Formula	Space group	experiment	Functional	Volume [Å³ per atom]
TaNbVMo	Imm2	-	r²SCAN	16.3
sodium copper plutonium chloride Na₂CuPuCl₈	P-1	-	r2SCAN+rVV10	25.6
RhAu₂In₂Bi₂ intermetallic	C2/m	-	r²SCAN	23.9
cesium mercury telluride Cs₂HgTe₂	I4/mmm	-	r2SCAN+rVV10	54.7
AgCuSbTe₃	P2₁/m	-	r2SCAN+rVV10	26.7
ScZrGa	P63/mmc	-	r²SCAN	20.2
MnCo₃Pt₁₂ intermetallic	P4/mmm	-	r²SCAN	14.6
Li₅SbS₃I₂	Pnnm	volume = 24.13 Å³/atom (diffraction)	r²SCAN	24.2
Au₅Ge₂Sb₂	C2/m	-	r²SCAN	22.6
Ti10Ge3Si3	P-62m	-	r²SCAN	15.7
La₄As₃F	Cmmm	-	r2SCAN+rVV10	27.0
Ga₂Al₅ intermetallic	C2/c	-	r²SCAN	16.6